Calculated properties

With DFT-r2SCAN, we obtain for RhPt3KO8 (space group R-3m) a calculated density of 6.72 g/cm^3, a formation energy with respect to competing phases of -41 meV atom⁻¹ and a cohesive energy of 4.42 eV per atom.
With DFT-HSE06, we obtain for Li2CaC2O6 (space group R-3) a calculated E_g of 6.5 eV.
Calculations on Sc2YCaO5 (space group Cmcm) with DFT-PBE yield a formation enthalpy of -3.2 eV per atom.
With r2SCAN+rVV10, we obtain for ordered Hg0.5Cd0.5O (space group C2/m) an atomic volume of 15 Å3/atom. When it is measured, the volume is 15.04 Å³/atom (diffraction).
Calculations on ZnLi2O2 (space group Fdd2) (pair: Li Zn) with a learned potential yield an energy cost of the most favorable two-atom site exchange (ML potential) of 0.37 eV and a relative energy of the lowest alternative ordering in a small cell (MLIP) of 4 meV atom⁻¹.
With DFT-r2SCAN, we obtain for ThCuRbS3 (space group Cmcm) an atomic volume of 26 Å3/atom.
Calculations on spinel CoCr2O4 (space group Fd-3m) with DFT-PBE yield a largest atom-resolved magnetic moment of 2.35 μ_B, a spontaneous magnetization of 0.48 T and an energy change from FM to the most stable non-FM ordering of -144 meV per magnetic atom. When it is measured, the saturation moment per atom is 0.0257 μB (spinel, 4 K).
With DFT-r2SCAN, we obtain for MnCaGe (space group P-62m) (remark: the magnetic order is undecided) a largest atom-resolved magnetic moment of 4.19 μ_B and an absolute DOS spin polarization at E_F of 7 %. Experimentally, MnCaGe (P4/nmm) has an ordered moment of 3.34 μB (powder, for Mn, neutron diffraction).
Calculations on Fe2LiF6 (space group P2) with r2SCAN+U yield a formation enthalpy of -2.7 eV per atom.
With DFT-r2SCAN, we obtain for NaSi2BO6 (space group I-4) a calculated E_g of 6.4 eV.
With DFT-r2SCAN, we obtain for α-CsCrI3 (space group P63/mmc) a largest atom-resolved magnetic moment of 3.78 μ_B, a spontaneous magnetization of 0.23 T, an absolute DOS spin polarization at E_F of 100 % and an energy change from FM to the most stable non-FM ordering of 10 meV per magnetic atom. Experiment gives CsCrI3 (β, Pbcn) an ordered moment of 3.16 μB (for Cr, 1.2 K, neutron diffraction).
Calculations on LiNbO3-type NiPbO3 with a Pourbaix diagram (r2SCAN+U, with tabulated energies of ions and oxides) yield a peak proportion of atoms other than oxygen and hydrogen passing into solution or the gas phase in the 0.6 to 1.5 V window at pH 14 of 100 % and a volume of O-bearing solid corrosion products normalised to the parent volume where the parent is least stable in the 0.6 to 1.5 V window at pH 14 of 0.0.
Calculations on CdTlCl3 (space group P4/mmm) with r2SCAN+rVV10 yield a calculated density of 5.44 g/cm^3 and a cohesive energy of 2.85 eV per atom. When CdTlCl3 (phase not stated) is measured, the density is 5.31 g/cm³.
Calculations on Rb2KAuSe2 (space group R3m) with DFT-PBEsol yield a formation enthalpy of -0.9 eV per atom.
With r2SCAN+rVV10, we obtain for inverse spinel In2MgS4 (space group Imma) an atomic volume of 22 Å3/atom. In the lab, In2MgS4 (Fd-3m) shows a volume of 21.80 Å³/atom (diffraction).
With r2SCAN+D4, we obtain for SbAs3Te2S4 (space group P21) a formation enthalpy of -0.1 eV per atom.
With a Pourbaix diagram (r2SCAN, with tabulated energies of ions and oxides), we obtain for TlSe-type InKS2 a peak proportion of atoms other than oxygen and hydrogen passing into solution or the gas phase in the −0.7 to 0.7 V window at pH 7 of 75 %, a volume of O-bearing solid corrosion products normalised to the parent volume where the parent is least stable in the −0.7 to 0.7 V window at pH 7 of 0.6 and a maximum aqueous decomposition free energy ΔG_pbx between −0.7 and 0.7 V at pH 7 of 2.10 eV per atom.
With vdW-DF-cx, we obtain for MgO2H2 (space group Cm) a calculated density of 2.47 g/cm^3. Experimentally, MgO2H2 (brucite, P-3m1) has a density of 2.39 g/cm³.
Calculations on Cr2NbO6 (space group C2/m) with r2SCAN+U yield an atomic volume of 10 Å3/atom.
With r2SCAN+rVV10, we obtain for NbCrMnO6 (space group P312) a calculated density of 5.53 g/cm^3, a formation energy with respect to competing phases of 118 meV atom⁻¹ and a cohesive energy of 5.87 eV per atom.
Calculations on Ni3Li (space group Pm-3m) with DFT-r2SCAN yield a net magnetization of 0.4 μB per atom.
With DFT-r2SCAN, we obtain for Tl3Ho5 (space group C2/m) (spin polarization neglected) a calculated density of 10.51 g/cm^3 and a density of states at the Fermi energy of 0.81 per eV per atom.
Calculations on Li2Ge2O5 (space group Ccc2) with DFT-r2SCAN yield a net magnetization of 0.0 μB per atom.
Calculations on TcSr2NaO6 (space group P21/c) with GW (G₀W₀@r2SCAN) yield a calculated E_g of 3.0 eV.
Calculations on MnKTe2 (space group I-4m2) with DFT-PBE yield a largest atom-resolved magnetic moment of 3.83 μ_B, a spontaneous magnetization of 0.35 T, an absolute DOS spin polarization at E_F of 100 % and an energy change from FM to the most stable non-FM ordering of 61 meV per magnetic atom.
Calculations on V3Co2O8 (space group R-3) with r2SCAN+U yield a calculated density of 4.67 g/cm^3 and a formation energy with respect to competing phases of 73 meV atom⁻¹.
With r2SCAN+rVV10, we obtain for Cs3Sb2Br9 (space group P-3m1) a net magnetization of 0.0 μB per atom.
Calculations on spinel TiCo2O4 (space group Fd-3m) with r2SCAN+U+rVV10 yield a calculated density of 5.10 g/cm^3 and a formation energy with respect to competing phases of 32 meV atom⁻¹. Measurements on it find a density of 5.12 g/cm³ (spinel, X-ray density).
With DFT-PBE, we obtain for ScCoLa2O6 (space group P21/c) a calculated density of 6.48 g/cm^3, a formation energy with respect to competing phases of 6 meV atom⁻¹ and a cohesive energy of 6.50 eV per atom.
With DFT-r2SCAN, we obtain for NaBa2Sn2As4 (space group C2/m) a net magnetization of 0.0 μB per atom.
With DFT-PBE, we obtain for Cs3AgSn4 (space group Ama2) a formation enthalpy of -0.3 eV per atom.
Calculations on Re3Mo2Nb3 (space group R32) with DFT-r2SCAN yield a calculated density of 13.08 g/cm^3, a cohesive energy of 6.72 eV per atom and a density of states at the Fermi energy of 0.52 per eV per atom.